formula, space group, case, functional, remark, theoretical min. direct gap [eV], observed
zinc-blende GaP, F-43m, +1% uniaxial strain along [110], PBE0@PBE, -, 3.364, "unstrained GaP (F-43m): smallest direct gap = 2.78 eV (298 K, at zone centre)"
ordered CaZr0.5Ti0.5O3, P4mm, using the Sr2ZrTiO6 cell parameters, RPBE, -, 2.525, -
ordered InSe0.75S0.25, P3m1, -, r²SCAN+D3(BJ), -, 0.887, -
RbKO, P4/nmm, -, GGA-PBE, -, 1.595, -
gamma-calcium orthosilicate, -, -3% (001) biaxial strain, HSE06@PBE, -, 6.239, -
YAl3N4, Cm, using the InAl3N4 cell parameters, B3LYP, -, 5.268, -
β-quartz silicon(IV) oxide, -, -, DFT-LDA, -, 5.501, "SiO2 (P42/mnm): optical gap = 8.75 eV (single crystal, 290 K, optical absorption threshold)"
Hf2TiO6, P-3m1, pressure: 15 GPa, PBE0, -, 4.562, -
GaSc2N3, P-3m1, -, B3LYP, -, 3.635, -
SnO, Pmn21, at 3 GPa, rVV10, -, 1.760, SnO (P4/nmm) at ambient pressure: smallest direct gap = 2.27 eV
Al2InN3, C2/m, -, GGA-PBEsol, -, 2.614, -
tetragonal strontium magnesium tungstate, -, "-3.6% biaxial strain in (001), no Poisson relaxation", PBE0@PBE, -, 5.658, "unstrained Sr2MgWO6 (I4/m): optical gap = 3.6 eV (onset of absorption, approximate)"
SbIn3O6, R3, -, rSCAN, -, 1.985, -
ordered Mg0.5Cd0.5Al0.5Ga1.5S4, R3m, -, HSE06@PBE, -, 2.459, -
ordered Ga0.75Al0.25N, P-43m, uniaxially strained by +0.5% along [111], HSE06@PBE, -, 3.361, "Ga0.75Al0.25N (alloy, P63mc): band gap = 3.95 eV (film, 106 nm, 300 K, spectroscopic ellipsometry)"
InGaAlN3, Cm, "+3% biaxial strain in (001), no Poisson relaxation", HSE06@PBE, -, 2.048, -
cubic PbTiO3, Pm-3m, -, GW (G0W0 from PBE), -, 2.847, -
Zn3Si2GeN6, P31m, -, DFT-LDA, doubtful: the gap is so narrow that the bands may be crossed or inverted, 0.053, -
Ge2BiSbTe5, Cm, -0.75% biaxial strain in the (001) plane, r²SCAN, -, 0.313, -
CsNiCl3-type cesium cadmium tribromide, -, +5.4% [11-20]/[1-100] shear strain, HSE06@PBE, -, 3.913, unstrained CsCdBr3 (P63/mmc): optical gap = 4.1 eV (experimental value quoted from earlier work)
ordered In0.25Al0.75P0.25As0.75, Cm, -, GW (G0W0 from PBE), -, 2.056, -
ordered Hf0.25Zr0.75O2, Cmmm, pressure: 6 GPa, HSE06@PBE, -, 5.511, -
ordered MgS0.5Se0.5, P4/mmm, uniaxially strained by +0.75% along [110], HSE06@PBE, -, 3.205, -
lanthanum orthoniobate, P-4m2, -, GW (G0W0 from PBE), -, 3.034, "LaNbO4 (monoclinic fergusonite, C2/c): band gap = 4.35 eV (powder, UV-vis diffuse reflectance)"